Calculated properties

Sr4Y4Mn2Fe2GaZr3O24 (space group Cc) was studied in r2SCAN, where its magnetic moment equals 0.0 μB/atom.
Experiment gives Co2FeSi (Fm-3m) a saturation moment per atom of 1.5 μB (Heusler L2_1, low temperature magnetometry). Co$_2$FeSi (space group Fm$\bar{3}$m, No. 225) was studied in r²SCAN+rVV10, where its magnetic moment equals 1.5 μB/atom.
AuTaWTe$_5$ (space group P$\bar{1}$, No. 2) was studied in r²SCAN+rVV10, where its volume equals 26 Å³/atom.
Fe3Ge (space group I4/mmm) was studied in r2SCAN, where its formation energy equals 0.0 eV/atom.
AlCO$_2$N (space group C2/c, No. 15) was studied in r2SCAN, where its density equals 2.99 g/cm³, its energy above competing phases equals 341 meV/atom and its cohesive energy equals 5.86 eV/atom.
Within r²SCAN+rVV10, ZnGaSnSb$_3$ (space group P2$_1$, No. 4) is found to have a magnetic moment of 0.0 μB/atom.
Within r²SCAN+U, Ti5O8 (space group Cmc21) is found to have a density of 3.91 g/cm³ and an energy above competing phases of 16 meV/atom.
Within r²SCAN+DMFT at 600 K with a fixed double counting, Co$_2$C (space group Pnnm, No. 58) is found to have a magnetic ions' share of the states at the poorer edge of the gap by DMFT, taken as 0 if there is no gap or a wide band sets it of 0.00 %.
Within r2SCAN, CoPd5Ge3 (space group R3m) is found to have a bulk modulus of 163 GPa.
Within HSE06, NaSbF$_6$ (space group Ia$\bar{3}$, No. 206) is found to have a computed band gap of 7.5 eV.
Within r2SCAN, Co5Ge (space group C2/m) is found to have a shear modulus of 87 GPa and a Young's modulus of 225 GPa.
Within HSE06, Li2C2O4·10H2O (space group P-1) is found to have a computed least direct gap of 5.35 eV.